[LAK] Mo2SiGe [Amm2, No. 38] (remark: doubtful): avg. Fermi velocity v_F = 3.271 10⁵ m/s
[rev-vdW-DF2] HfTeCl2 [R3m, No. 160]: bulk elastic modulus = 72 GPa
[r2SCAN] KBa2BiO5 [Immm, No. 71]: heat of formation = -2.05 eV/atom
[r2SCAN] Ga3AlAsSb3 [P3m1, No. 156], uniaxially strained by -2% along [11-20] (remark: without LO-TO splitting): ω_max(Γ) = 334 cm-1
[HSE06] V4AlSnC2 [P-6m2, No. 187]: average DOS within approximately ±0.2 eV of the Fermi level = 0.355 states/eV per atom
[HSE06] Sr4SSe3 [P4/mmm]: lattice parameter along the a axis = 4.396 Å, c-axis lattice parameter = 12.42 Å, calculated density = 4.285 g/cm3, ⟨d_NN⟩ = 3.074 Å
[PET-OMat-S (machine-learned potential)] CdMg3O4 [R3m, No. 160]: shear modulus (VRH average) = 41.18 GPa, isotropic Young's modulus in the Voigt–Reuss–Hill (VRH) scheme = 109.3 GPa, elastic constant C11 = 165.6 GPa, elastic constant C12 = 72.53 GPa, elastic constant C13 = 65.05 GPa, elastic constant C33 = 216.3 GPa
[PET-OMat-S (machine-learned potential)] Ta3Cu2 [I4/mmm, No. 139]: bulk elastic modulus = 174 GPa
[r2SCAN] theta-Al2Cu [I4/mcm]: V/N = 14.4 Å3/atom [measured: volume 14.96 Å³/atom (diffraction)]
[r2SCAN] magnesium carbodiimide (MgCN2) [P63/mmc, No. 194], shear strain of +1.5% between the [1-100] and [11-20] directions: lowest zone-centre optic mode frequency (negative when imaginary) = 35.17 cm-1, κ_l,avg (300 K) = 22.08 W m⁻¹ K⁻¹, in-plane (⊥ c) lattice thermal conductivity at room temperature = 22.83 W m⁻¹ K⁻¹, mean κ_lat of the monoisotopic crystal at room temperature = 22.78 W m⁻¹ K⁻¹
[PET-OMAD-S (machine-learned potential)] SrBa2PbTeSe3 [Pm] (remark: without LO-TO splitting): ω_max(Γ) = 144 cm-1
[r2SCAN+SOC] c-Zr3N4 [I-43d], +1% biaxial strain in the (001) plane: calculated minimum direct band gap = 0.947 eV [measured: unstrained Zr3N4 (cubic Th3P4 type, I-43d): band gap 1.6 eV (direct; spectroscopy combined with theory, soft X-ray spectroscopy)]
[r2SCAN+rVV10] BaRh2Sn [R-3m]: V/N = 24.9 Å3/atom
[vdW-DF-C09] RbKLi2Se2 [P4mm, No. 99]: V/N = 24.8 Å3/atom
[PBEsol] cubic BaFeO3 [Pm-3m, No. 221], under 1.5 GPa: average DOS within approximately ±0.2 eV of the Fermi level = 0.228 states/eV per atom, spin polarisation near the Fermi level = -23.86 %, maximum local spin moment = 2.743 Bohr magnetons
[r2SCAN] Be2SSe [P-4m2], +1.6% uniaxial strain along [110]: strain energy E_s = 1.421 meV atom⁻¹, applied uniaxial stress (σ > 0 for tension) = 1.880 GPa
[optB86b-vdW] MgScRh [P-62m, No. 189]: average DOS within approximately ±0.2 eV of the Fermi level = 0.635 states/eV per atom
[LDA] In3Al2GaP6 [C2/m, No. 12]: average DOS within approximately ±0.4 eV of the Fermi level = 0.462 states/eV per atom
[PBEsol] corundum-type divanadium trioxide [R-3c, No. 167], (10-10) biaxial strain, ε = -3.6% (remark: doubtful): V/N = 9.1 Å3/atom [measured: unstrained V2O3 (R-3c): volume 9.86 Å³/atom (diffraction)]
[rev-vdW-DF2] Sc2H2ClBr3 [P3m1, No. 156]: calculated minimum direct band gap = 2.780 eV
[WC] W2CSi [Pmm2, No. 25]: average DOS within approximately ±0.2 eV of the Fermi level = 0.519 states/eV per atom, avg. Fermi velocity v_F = 3.234 10⁵ m/s
[LDA] GaBNSb [P3m1, No. 156], (0001) biaxial strain, ε = +1.2%: average DOS within approximately ±0.2 eV of the Fermi level = 0.129 states/eV per atom, strain energy E_s = 3.700 meV atom⁻¹, average in-plane normal stress (+ tensile, − compressive) = 3.446 GPa
[HSE06] Li3Ag2AuAt6 [P31m]: V/N = 37.5 Å3/atom
[evGW0@r2SCAN] MgGa2SnN4 [I-42m]: calculated bandgap = 2.57 eV
[PET-MAD-S 1.6 (machine-learned potential)] InAl6P6As [R3m], on the lattice of GaAl6P6As (remark: without LO-TO splitting): ω_max(Γ) = 493 cm-1
[HSE06] Au2AgCu2Sn [P-4m2]: V/N = 19.6 Å3/atom
[r2SCAN+D3(BJ)] HfZrTiTe5S [P1, No. 1]: heat of formation = -1.07 eV/atom
[SevenNet-0 (machine-learned potential)] Ta2CrFe [P4/mmm, No. 123]: lowest zone-centre optic mode frequency (negative when imaginary) = 83.99 cm-1
[SevenNet-l3i5+D3(BJ) (machine-learned potential)] BiTeF [P63mc, No. 186]: shear modulus (VRH average) = 8.10 GPa, isotropic Young's modulus in the Voigt–Reuss–Hill (VRH) scheme = 22.64 GPa, elastic constant C11 = 63.11 GPa, elastic constant C12 = 37.05 GPa, elastic constant C13 = 23.30 GPa, elastic constant C33 = 46.20 GPa
[HSE06] YPd6Si [P4/mmm, No. 123]: calculated bandgap = 0.00 eV
[N12] AlCo2Ni [P4/mmm]: net spin moment = 0.65 Bohr magnetons per atom
[r2SCAN] Hg2Zn4SeTe5 [P3m1, No. 156] (remark: without LO-TO splitting): ω_max(Γ) = 217 cm-1